DFT results

Calculations on ordered Sc0.5Al0.5N (P-4m2, #115) with GGA-PBEsol yield a cell volume per atom of 12 A^3/atom.

With MACE-MPA-0 (machine-learned potential), we obtain for cubic ReO3 (pressurized to 20 GPa) a cell volume per atom of 13 A^3/atom. Measurements on ReO3 (Pm-3m) at ambient pressure find a volume of 13.02 Å³/atom (diffraction).

Calculations on SrHgO2 (R-3m) with LDA yield a cell volume per atom of 19 A^3/atom. Experiment gives SrHgO2 (P3221) a volume of 20.14 Å³/atom (diffraction).

With r²SCAN, we obtain for α-Ti (P63/mmc, #194) (biaxial ε_∥ = +1.5%, (0001) plane) a cell volume per atom of 18 A^3/atom. Measurements on unstrained Ti (P63/mmc) find a volume of 17.66 Å³/atom (diffraction).

Calculations on ordered ZnS0.5Te0.5 (P-4m2, #115) with GGA-PBEsol yield a cell volume per atom of 23 A^3/atom.

Calculations on cubic Li3Sb (under uniaxial strain of -1.6% in the [110] direction) with GGA-PBEsol yield a cell volume per atom of 17 A^3/atom. In the lab, unstrained Li3Sb (Fm-3m) shows a volume of 17.75 Å³/atom (diffraction).

With GGA-PBE, we obtain for 3C-SiC (F-43m) (at 5 GPa) a cell volume per atom of 10 A^3/atom. Experimentally, SiC (F-43m) at ambient pressure has a volume of 10.35 Å³/atom (diffraction).

With r²SCAN, we obtain for Ta2NbC3 (P-3m1, #164) a cell volume per atom of 11 A^3/atom.

Calculations on GeC (R-3m) (+1.2% biaxial strain in the (0001) plane) with GGA-PBEsol yield a cell volume per atom of 13 A^3/atom.

Calculations on rock-salt NbC (pressurized to 5 GPa) with r²SCAN yield a cell volume per atom of 11 A^3/atom. Experiment gives NbC (Fm-3m) at ambient pressure a volume of 11.16 Å³/atom (diffraction).

Calculations on MoTiN2 (Imm2, #44) with GGA-PBE yield a cell volume per atom of 10 A^3/atom.

With LDA, we obtain for LaAg (Pm-3m, #221) a cell volume per atom of 26 A^3/atom. When it is measured, the volume is 26.58 Å³/atom (diffraction).

With PET-OMat-S (machine-learned potential), we obtain for dolomite MgCaC2O6 (biaxial ε_∥ = -1%, (0001) plane) a cell volume per atom of 11 A^3/atom. Experimentally, unstrained MgCaC2O6 (R-3) has a volume of 10.67 Å³/atom (diffraction).

With SevenNet-l3i5 (machine-learned potential), we obtain for MgGeN2 (P3m1) (+1.5% biaxial strain in the (0001) plane) a cell volume per atom of 13 A^3/atom.

Calculations on hexagonal InN (biaxial ε_∥ = -1.2%, (0001) plane) with GFN1-xTB (tight binding) yield a cell volume per atom of 17 A^3/atom. In experiments on unstrained InN (P63mc), the volume is 15.39 Å³/atom (diffraction).

With AM05, we obtain for α-GeTe (R3m) (at 4 GPa) a cell volume per atom of 24 A^3/atom. In the lab, GeTe (Fm-3m) at ambient pressure shows a volume of 27.27 Å³/atom (diffraction).

With GGA-PBEsol, we obtain for CdZnSSe (P3m1) a cell volume per atom of 24 A^3/atom.

With GGA-PBEsol, we obtain for face-centered cubic Tc a cell volume per atom of 14 A^3/atom. Experiment gives Tc (P63/mmc) a volume of 14.30 Å³/atom (diffraction).

Calculations on BN (P-6m2) (-3% biaxial strain in the (0001) plane) with GFN1-xTB (tight binding) yield a cell volume per atom of 9 A^3/atom. Experimentally, unstrained BN (F-43m) has a volume of 5.91 Å³/atom (diffraction).

With GGA-PBEsol, we obtain for rock-salt LaTe (Fm-3m, #225) a cell volume per atom of 33 A^3/atom. Experimentally, it has a volume of 33.32 Å³/atom (diffraction).

With LDA, we obtain for zinc-blende ZnSe (F-43m, #216) a cell volume per atom of 21 A^3/atom. Measurements on it find a volume of 22.76 Å³/atom (diffraction).

Calculations on TiTaCu2 (P-6m2) with EAM (force field) yield a cell volume per atom of 15 A^3/atom.

With GGA-PBEsol, we obtain for antifluorite Be2C (biaxial ε_∥ = -1.5%, (001) plane) a cell volume per atom of 7 A^3/atom. In experiments on unstrained Be2C (Fm-3m), the volume is 6.77 Å³/atom (diffraction).

With r²SCAN, we obtain for IrO2 (P42/mnm, #136) (biaxial ε_∥ = -2.25%, (100) plane) a cell volume per atom of 10 A^3/atom. Measurements on unstrained IrO2 (P42/mnm) find a volume of 10.68 Å³/atom (diffraction).

Calculations on TiCuIrAl (F-43m) with PET-OMAD-S (machine-learned potential) yield a cell volume per atom of 14 A^3/atom.

Calculations on B2NP (Amm2, #38) (under uniaxial strain of -1.5% in the [100] direction) with PBE+D3 yield a cell volume per atom of 11 A^3/atom.

With GGA-PBEsol, we obtain for ordered Sn0.5Ge0.25Si0.25 (P-4m2, #115) a cell volume per atom of 28 A^3/atom.

With LDA, we obtain for cubic BP (pressurized to 6 GPa) a cell volume per atom of 11 A^3/atom. In the lab, BP (F-43m) at ambient pressure shows a volume of 11.68 Å³/atom (diffraction).

Calculations on cubic BaF2 with PET-OMat-S+D3(BJ) (machine-learned potential) yield a cell volume per atom of 20 A^3/atom. In the lab, it shows a volume of 19.86 Å³/atom (diffraction).

With GGA-PBEsol, we obtain for β-HgS (F-43m, #216) a cell volume per atom of 25 A^3/atom. As measured, it has a volume of 25.05 Å³/atom (diffraction).

Calculations on GaBP2 (R3m, #160) with PET-MAD-S 1.6+D3(BJ) (machine-learned potential) yield a cell volume per atom of 16 A^3/atom.

Calculations on rutile MgF2 (under uniaxial strain of -2% in the [001] direction) with PBEsol+D3 yield a cell volume per atom of 11 A^3/atom. In the lab, unstrained MgF2 (P42/mnm) shows a volume of 10.73 Å³/atom (diffraction).